First-principles data

LaIr₂SnSi [I4mm] by rMS-RPBEl → electronic DOS in a window of about ±0.2 eV centered on the Fermi energy 0.339 states/eV per atom
Ir₅Ag [P4/mmm], on the lattice of Ir5Cu by LDA → electronic DOS in a window of about ±0.2 eV centered on the Fermi energy 0.816 states/eV per atom
Mg₄AgAl₃ [P4/mmm] by AM05 → atomic volume 18.8 Å³/atom
La₂NiCuSi₄ [Amm2] by PBEsol+DMFT → largest long-lived d-shell local moment in the paramagnetic state 0.039 μB, highest instantaneous on-site magnetic moment of the d electrons 0.983 μB, quasiparticle mass enhancement factor m*/mb 1.045
Ga₃Al₂P₄Sb [R3m] by PET-MAD-S 1.6 (machine-learned potential) → formation energy from the elements -0.50 eV per atom
Sn₃Ge₂Pb₇ [P3m1] by HSE12+SOC → calculated band gap 0.00 eV
USn [R-3m] by PBEsol+SOC → net spin moment 0.93 μ_B/atom
PtPd₅As [P4/mmm], -1.5% biaxial strain in the (001) plane by MACE-MPA-0 (machine-learned potential) → energy difference ΔE with respect to the unstrained lattice 4.181 meV/atom, mean in-plane stress (negative in compression) -2.870 GPa
V₃Co₂Ga₃ [P6̄2m] by PBEsol → atomic volume 12.8 Å³/atom
Hf₂CrPt [P4/mmm] by vdW-DF-C09 → electronic DOS in a window of about ±0.2 eV centered on the Fermi energy 0.763 states/eV per atom, average band velocity magnitude at EF 3.699 10⁵ m/s, spin polarization near the Fermi level -24.58 %, maximum spin magnetic moment on a single atom 0.538 μB
NaCu₃ZrSe₂S₂ [Cmm2] by LDA → calculated band gap 1.36 eV
Ti₂Si₂MoC₅ [P3m1], P3m1 order with 0% unlike pairs by HSE06 → electronic DOS in a window of about ±0.4 eV centered on the Fermi energy 0.261 states/eV per atom
ZnTiGa₂ [P4/mmm], on the lattice of MgTiGa2 by WC → electronic DOS in a window of about ±0.2 eV centered on the Fermi energy 0.336 states/eV per atom, average band velocity magnitude at EF 6.187 10⁵ m/s, arithmetic mean of the Voigt and Reuss shear moduli 52.67 GPa, polycrystalline Young's modulus (Hill) 127.4 GPa, elastic tensor component C11 136.9 GPa, elastic tensor component C12 28.37 GPa
KNaBeGeBr₆ [R3] by PET-MAD-S 1.6+D3(BJ) (machine-learned potential) → arithmetic mean of the Voigt and Reuss shear moduli 3.44 GPa, polycrystalline Young's modulus (Hill) 9.52 GPa, elastic tensor component C11 22.00 GPa, elastic tensor component C12 12.61 GPa, elastic tensor component C13 10.25 GPa, elastic tensor component C33 15.74 GPa
Sb₂SSeTe [C2/m], -2% biaxial strain in the (100) plane by PBEsol+D3 → energy difference ΔE with respect to the unstrained lattice 6.213 meV/atom, mean in-plane stress (negative in compression) -1.925 GPa
FeCo₂Ge [P4/mmm], +0.8% biaxial strain in the (001) plane by TM → net spin moment 1.37 μ_B/atom [experimental value: unstrained FeCo2Ge (Fm-3m): saturation moment per atom = 1.498 μB (polycrystal, saturation magnetization)]